Q: What does r2SCAN give for Ca2SbO3(OH)3 (Pmn21, orthorhombic)?
A: The enthalpy of formation is -2.05 eV atom⁻¹.

As measured, Na2S (cubic, Fm-3m) has a formation enthalpy of -372 kJ/mol (298 K).
Q: What does r2SCAN+rVV10 give for sodium sulfide (P63/mmc, hexagonal)?
A: The enthalpy of formation is -1.19 eV atom⁻¹.

When In4Te3 (Pnnm) is measured, the formation enthalpy is -235.5 kJ/mol (powder, 298.15 K, bomb calorimetry of the reaction with Te to InTe).
Q: What does r2SCAN+rVV10 give for In4Te3 (Pnnm)?
A: The enthalpy of formation is -0.38 eV atom⁻¹.

Q: What does r2SCAN+D4 give for Hg4ZrCl5 (Amm2, orthorhombic)?
A: The enthalpy of formation is -1.19 eV atom⁻¹.

Q: What does r2SCAN give for LiBeSi2P (P3m1, trigonal)?
A: The enthalpy of formation is -0.03 eV atom⁻¹.

Q: What does HSE06 give for B3PS2 (R3m, rhombohedral)?
A: The enthalpy of formation is -0.43 eV atom⁻¹.

Q: What does r2SCAN give for half-Heusler LiMgSb?
A: The enthalpy of formation is -0.70 eV atom⁻¹.

Q: What does r2SCAN+rVV10 give for niobium oxytriiodide (C2, monoclinic)?
A: The enthalpy of formation is -1.21 eV atom⁻¹.